First-principles data

Mn2Ga2S5 (P-3m1) / GGA-PBE / theoretical E_gap: 0.17 eV [measured: band gap = 1.58 eV (powder, diffuse reflectance)]
lithium metasilicate (Li2SiO3) (Cc) / r2SCAN0 / theoretical E_gap: 8.45 eV
CaLa2B2N4 (Immm) / HSE / theoretical E_gap: 0.00 eV
CaAuAs (P63/mmc) / HSE / theoretical E_gap: 0.00 eV
Ni2FeCl6 (P-31m) / GGA-PBE / theoretical E_gap: 0.17 eV
LiNbRuIn (F-43m) / r²SCAN / theoretical E_gap: 0.00 eV
mercury(II) bromide iodide (HgIBr) (Cmc21) / r2SCAN+rVV10 / theoretical E_gap: 2.34 eV [measured: HgIBr (alloy, Cmc21): band gap = 2.7 eV (approximate absorption edge from UV-vis diffuse reflectance)]
Tl2PbTe2 (R-3m) / r²SCAN / theoretical E_gap: 0.29 eV
LiBaBr3 (Ama2) / r²SCAN / theoretical E_gap: 4.63 eV
CdPtF4 (I4/mcm) / HSE / theoretical E_gap: 2.98 eV
manganese thiochromite (MnCr2S4) (C2/m) / r²SCAN / theoretical E_gap: 0.98 eV
Rb3Mg2HgBi3 (Cmme) / HSE / theoretical E_gap: 0.25 eV
GaAl(BO3)2 (R-3) / HSE / theoretical E_gap: 7.06 eV
NiBeB (Cmcm) / r²SCAN / theoretical E_gap: 0.00 eV
radium fluoride (RaF2) (P4/nmm) / r2SCAN0 / theoretical E_gap: 9.14 eV
Rb2GeO3 (C2/c) / r2SCAN+U / theoretical E_gap: 4.05 eV
MoBr4 (P2/c) / r2SCAN+rVV10 / theoretical E_gap: 0.00 eV
Ba2TaO3N (Pnma) / DD-r2SCANH with spin-orbit coupling / theoretical E_gap: 4.90 eV
Na2MnSnS4 (I-4) / r²SCAN / theoretical E_gap: 2.08 eV [measured: NaSn0.5Mn0.5S2 (alloy, trigonal, R-3m): band gap = 0.7 eV]
Pt4Se3Br2 (I-4m2) / HSE / theoretical E_gap: 1.38 eV
LiCd2 (I4/mmm) / r²SCAN / theoretical E_gap: 0.00 eV
C4Cl6 (R-3) / HSE / theoretical E_gap: 5.62 eV
RbPaO3 (Pm-3m) / HSE / theoretical E_gap: 4.97 eV
cesium dihydrogen arsenate (CsH2AsO4) (Fdd2) / DD-r2SCANH with spin-orbit coupling / theoretical E_gap: 8.66 eV
CaNiO3 (P-1) / r2SCAN+U / theoretical E_gap: 1.82 eV
K2NiF4-type Rb2MgF4 (I4/mmm) / HSE / theoretical E_gap: 8.60 eV
silver aluminum telluride (AgAlTe2) (P-4m2) / HSE / theoretical E_gap: 1.43 eV [measured: AgAlTe2 (chalcopyrite, I-42d): band gap = 2.27 eV (300 K)]
AgBPO2F5 (P1) / r²SCAN / theoretical E_gap: 4.01 eV
PbNd2O2 (I4/mmm) / r²SCAN (remark: 4f levels left out) / theoretical E_gap: 0.00 eV
TlBSe2S (Cc) / HSE / theoretical E_gap: 1.64 eV
manganese chromate (MnCrO4) (I41/a) / r2SCANh / theoretical E_gap: 1.04 eV
CsPaS3 (Pm-3m) / r2SCAN+rVV10 / theoretical E_gap: 1.46 eV